Calculated properties

Calculations on antiperovskite Sr3PbO in Pm-3m with WC yield an atomic volume of 27 Å^3/atom. In experiments on it, the volume is 27.32 Å³/atom (diffraction).
Calculations on the (11$\bar{2}$0) surface of PbHCl in P6$_3$/mmc (film thickness 7.8 Å) with DFT-PBEsol yield an electron affinity (EA) of 3.5 eV.
Calculations on the (110) surface of AlAs (film thickness 10.0 Å) with HSEsol yield a computed electronic band gap of 1.4 eV. In experiments on bulk AlAs (zincblende, F-43m), the band gap is 2.15 eV (300 K, indirect, excitonic gap, photoluminescence).
With rev-vdW-DF2, we obtain for a substitutional Sn impurity at the Ti site (Sn$_{Ti}$) in ordered Zr$_{0.5}$Ti$_{0.5}$Se$_{1.5}$Te$_{0.5}$ in Pm (1/4 substitution) a substitution energy E$_{sub}$ of 2.7 eV.
Calculations on the (001) surface of NiCoSi$_4$ in C2/m (film thickness 12.9 Å) with DFT-r2SCAN yield a γ$_{surf}$ of 2.0 J/m².
Calculations on the (010) surface of SnHfO$_4$ in Cmmm (film thickness 13.8 Å) with DFT-PBE yield a computed minimum direct band gap of 1.796 eV.
With rigid-ion Morse (force field), we obtain for 1T-MnLi$_2$O$_2$ an atomic volume of 9 Å^3/atom. In the lab, it shows a volume of 9.38 Å³/atom (diffraction).
With DFT (LDA), we obtain for a neutral Sb vacancy (V$_{Sb}$) in a sheet of AsSbSTe$_2$ (35-atom simulation cell, biaxially strained in-plane by +1.6%, relative to the pure elements) a formation energy E$_f$ of 1.7 eV.